* Mg3Ni5PdSb3 in Imm2: MACE-MPA-0 (machine-learned potential) volume 15.3 Å³/atom
* KHfF₅ in Immm: SevenNet-0 (machine-learned potential) volume 20.5 Å³/atom
* BaSrAgBi in F-43m, +3% biaxial strain in the (111) plane: HISS volume 36.8 Å³/atom
* Ru₂AlSi₂ in P-3m1: MACE-MPA-0 (machine-learned potential) volume 14.8 Å³/atom
* WZnAl₂ in I-4m2, under biaxial strain of +1% in the (001) plane: HSE06 hybrid DFT volume 14.8 Å³/atom
* MoCoRh₅Al in Pmmm: HSE06 hybrid DFT volume 13.2 Å³/atom
* Ba₆ZrO₈ in Fm-3m: rigid-ion Morse (force field) volume 21.1 Å³/atom
* Be₂Hg₂ZnS₅ in I-4m2, uniaxially strained by -3.6% along [110]: r2SCAN meta-GGA volume 19.4 Å³/atom
* CoNiGe₄ in R-3m, at 7.5 GPa: DFT (PBEsol) volume 14.1 Å³/atom
* ZrZnGa2 in P4/mmm: MACE-MPA-0 (machine-learned potential) volume 16.9 Å³/atom
* Al3In3SbAs5 in Cm: HSE06 hybrid DFT volume 27.1 Å³/atom
* AgTlSe₂ in R-3m, under biaxial strain of +1.2% in the (11-20) plane: PET-MAD-S 1.6 (machine-learned potential) volume 23.6 Å³/atom; vs experiment: unstrained AgTlSe2 (P-31m): volume = 28.01 Å³/atom (diffraction)